| Crystal | Symmetry | System | observed | Functional | Remark | Result |
|---|---|---|---|---|---|---|
| Cd2SbPO6 | Cmcm | - | - | r2SCAN | - | electron band mass 0.80 m_e |
| tetragonal Sb$_{2}$InSn | P4/mmm | -2% (001) biaxial strain | - | HSE06 | doubtful: the k-mesh, or the interpolation on it, may be too coarse | DOS near E$_{F}$ (about ±0.2 eV) 0.452 states/eV per atom; ⟨v$_{F}$⟩ 9.180 10⁵ m/s |
| cubic SbSe$_{2}$ | Pa$\bar{3}$ | - | - | HSE06+D3(BJ) | doubtful: it includes the strain energy of another functional's geometry | relative total energy (C2/m phase taken as zero) 272.1 meV atom⁻¹ |
| hexagonal Co$_{2}$Si | P$\bar{6}$2m | - | Co2Si (Pnma): band gap = 0 eV (metallic, no gap) | optB86b-vdW+SOC | - | calculated energy gap 0.0 eV |
| C5H5NTe3 | P-1 | -1.2% biaxial strain in the (001) plane | - | rVV10 | doubtful: the cell isn't fully relaxed | E$_{strained}$ − E$_{unstrained}$ 0.627 meV atom⁻¹; mean in-plane normal stress in the tension-positive convention -0.231 GPa |
| orthorhombic AlGa$_{2}$In$_{2}$Sb$_{5}$ | C222 | - | - | r2SCAN | - | directional harmonic mean hole mass ⟨1/m$_{h}$*⟩⁻¹ 0.075 m_e; relative energy E$_{rel}$ (reference: I$\bar{4}$m2 ordering) -0.359 meV atom⁻¹ |
| orthorhombic SnCd$_{2}$MgSe$_{4}$ | Imm2 | - | - | mBEEF | doubtful: it includes the strain energy of another functional's geometry | E$_{f}$ -0.4 eV/atom |
| trigonal Al$_{5}$Ag | P$\bar{3}$m1 | - | - | HSE06 | - | calculated energy gap 0.0 eV |
| SrScAgTe3 | Cmcm | - | - | PBE0-1/3 | - | calculated energy gap 2.1 eV |
| orthorhombic Fe$_{3}$Mn$_{13}$ | Amm2 | +2.4% (100) biaxial strain | - | HSE12 | - | magnetic moment per atom 3.5 Bohr magnetons per atom |
| HgB2C8N8 | P-3m1 | cell parameters taken from ZnB2C8N8 | - | PET-MAD-S 1.6+D3(BJ) (machine-learned potential) | - | bulk modulus B 22 GPa |
| orthorhombic Mo$_{5}$Al | Cmmm | +0.75% (010) biaxial strain | - | PET-OMat-S (machine-learned potential) | - | V/N 16 Å^3/atom |
| paraguanajuatite (Bi$_{2}$Se$_{3}$) | - | ε_[1$\bar{1}$00] = -1.5%, uniaxial | unstrained Bi2Se3 (tetradymite, R-3m): band gap = 0.27 eV (298 K) | LDA | - | calculated direct band gap 0.311 eV |
| MoIr3 | P63/mmc | -1% biaxial strain in the (0001) plane | - | r2SCAN | - | E$_{strained}$ − E$_{unstrained}$ 6.898 meV atom⁻¹; mean in-plane normal stress in the tension-positive convention -7.730 GPa |
| tetragonal HfSiO$_{4}$ | I4$_{1}$/amd | -0.5% (001) biaxial strain | - | r2SCAN | - | E$_{strained}$ − E$_{unstrained}$ 0.858 meV atom⁻¹; mean in-plane normal stress in the tension-positive convention -2.229 GPa |
| orthorhombic SiS$_{2}$ | - | - | volume = 24.96 Å³/atom (diffraction) | PBEsol+D3 | doubtful: it relaxed to a cell whose proportions differ from the given one's by over 8% | V/N 23 Å^3/atom |
| trigonal Zn$_{5}$MgS$_{4}$Se$_{2}$ | P3m1 | at 2 GPa | - | r2SCAN | - | electron band mass 0.19 m_e |
| monoclinic SnAg$_{2}$Ba$_{2}$Se$_{4}$S | Cm | - | - | PET-OMAD-S (machine-learned potential) | - | V/N 26 Å^3/atom |
| hexagonal Ni$_{6}$Pt$_{2}$LaCaB$_{2}$ | P6/mmm | +2% (0001) biaxial strain | - | TPSS | - | reflectivity at 589 nm 57.48 %; optical constant n at 589 nm 3.398; extinction coefficient k at 589 nm 3.553; optical constant n at 193 nm 1.403; extinction coefficient k at 193 nm 1.760 |
| rhombohedral Ga$_{7}$As$_{4}$Sb$_{3}$ | R3 | in the In$_{7}$As$_{4}$Sb$_{3}$ lattice | - | SevenNet-l3i5 (machine-learned potential) | - | bulk modulus B 19 GPa |
| monoclinic ReSnTe$_{4}$ | P2/m | - | - | LDA | - | DOS near E$_{F}$ (about ±0.2 eV) 0.526 states/eV per atom |
| tetragonal CuCoTi | I4mm | at 7.5 GPa | - | AM05 | - | magnetic moment per atom 0.0 Bohr magnetons per atom |
| hexagonal NaCs$_{2}$P | P6$_{3}$/mmc | - | - | PBEsol | - | bulk modulus B 9 GPa |
| Ca2Co2Cu | Immm | spins parallel | - | r2SCAN | - | DOS near E$_{F}$ (about ±0.4 eV) 0.810 states/eV per atom; DOS spin polarization near E$_{F}$ -56.69 %; maximum site-projected spin moment 1.416 μ_B |